compound; space group; system; theory; remark; result; measured
SnMnS₄; -; neutral vacant Sn site (Va_Sn) in a sheet, 36-atom cell; HSE06 hybrid DFT; -; "theoretical maximum gap around the Fermi energy 0.847 eV; theoretical energy gap between occupied and unoccupied states 0.847 eV; net spin magnetization integrated over the cell 18 Bohr magnetons; largest local magnetic moment (spin contribution) 3.605 Bohr magnetons"; -
Al₂InAs₂Sb; Pm; Ga-on-In substitution (Ga_In) (next to 3 As and 1 Sb), 1 in 4; HSE12; -; "theoretical maximum gap around the Fermi energy 1.142 eV; theoretical energy gap between occupied and unoccupied states 1.142 eV"; -
Na2AgP; Cmcm; Hg substituting for Na, 1 in 16; HSE06 hybrid DFT; -; "theoretical maximum gap around the Fermi energy 0.215 eV; theoretical energy gap between occupied and unoccupied states 0.000 eV"; -
rhombohedral Al4C3; R-3m; -; SCAN; -; "theoretical maximum gap around the Fermi energy 1.642 eV; theoretical energy gap between occupied and unoccupied states 1.642 eV"; band gap 2.0 eV (approximate value)
MgCa₄Se₅; R3̄m; neutral vacant Se site (Va_Se) (site 3 of 3), 40-atom cell; HSE06 hybrid DFT; -; "theoretical maximum gap around the Fermi energy 1.546 eV; theoretical energy gap between occupied and unoccupied states 0.867 eV"; -
GeBi₄Te₇; P3̄m1; Pt-on-Bi substitution (Pt_Bi) (site 2 of 2), 1 in 12; HSE06 hybrid DFT; -; "theoretical maximum gap around the Fermi energy 0.418 eV; theoretical energy gap between occupied and unoccupied states 0.000 eV; net spin magnetization integrated over the cell 1 Bohr magnetons; largest local magnetic moment (spin contribution) 0.302 Bohr magnetons"; undoped GeBi4Te7 (P-3m1): band gap 0.22 eV (0 K, intrinsic conductivity against temperature)
rutile germanium dioxide; -; Ru-on-Ge substitution (Ru_Ge), 1 in 8; DD-RSH-CAM; -; "theoretical maximum gap around the Fermi energy 4.705 eV; theoretical energy gap between occupied and unoccupied states 4.705 eV; net spin magnetization integrated over the cell 2 Bohr magnetons; largest local magnetic moment (spin contribution) 1.411 Bohr magnetons"; undoped GeO2 (rutile, P42/mnm): band gap 4.68 eV (10 K, optical absorption)
ZnHg₂S₃; C2; Ga-on-Hg substitution (Ga_Hg), 12.5% Ga; DFT-LDA; doubtful: the moment doesn't fit the electron count, so bands are partly filled on this k-mesh; "theoretical maximum gap around the Fermi energy 0.610 eV; theoretical energy gap between occupied and unoccupied states 0.000 eV"; -